First-principles data

Q: What does B3LYP give for Heusler Co2FeGe [Fm-3m, cubic]?
A: The average volume per atom is 12.1 Å³/atom.

Q: What does DFT (r2SCAN) give for NaIn(TeO3)2 [Pbca]?
A: The average volume per atom is 15.1 Å³/atom.
Experimentally, it has a volume of 14.96 Å³/atom (298 K, diffraction).

Q: What does revPBE+D3 give for orthorhombic strontium plumbate?
A: The average volume per atom is 15.1 Å³/atom.
Experimentally, it has a volume of 14.54 Å³/atom (diffraction).

Q: What does optB88-vdW give for vacancy-ordered double perovskite rubidium hexabromostannate [Fm-3m, cubic]?
A: The average volume per atom is 33.6 Å³/atom.

Q: What does DFT-PBE give for D022 niobium trialuminide [I4/mmm, tetragonal]?
A: The average volume per atom is 16.0 Å³/atom.

Q: What does DFT-PBE give for dichromium nitride [P-31m, trigonal]?
A: The average volume per atom is 9.8 Å³/atom.
In experiments on Cr2N (P-31m), the volume is 9.97 Å³/atom (diffraction).

Task: estimate the B3LYP result for beta-cadmium tellurite.
Answer: average volume per atom 16.2 Å³/atom
Experimentally, it has a volume of 14.95 Å³/atom (293 K, diffraction).

Task: estimate the DFT-PBE result for calcite-type magnesium carbonate.
Answer: average volume per atom 9.7 Å³/atom
When MgCO3 (R-3c) is measured, the volume is 9.30 Å³/atom (diffraction).

Task: estimate the rVV10 result for BaCuTeF [P4/nmm, tetragonal].
Answer: average volume per atom 23.5 Å³/atom

Task: estimate the AM05 result for CsAg5Te3 [P4_2/mnm, tetragonal].
Answer: average volume per atom 26.7 Å³/atom
In the lab, it shows a volume of 27.51 Å³/atom (diffraction).

Q: What does MS2 give for CsCl-type ScPd?
A: The average volume per atom is 17.8 Å³/atom.
Experimentally, it has a volume of 17.69 Å³/atom (diffraction).

Q: What does PBE+D3 give for silver orthovanadate [C2/c, monoclinic]?
A: The average volume per atom is 14.4 Å³/atom.
Experimentally, it has a volume of 14.58 Å³/atom (100 K, diffraction).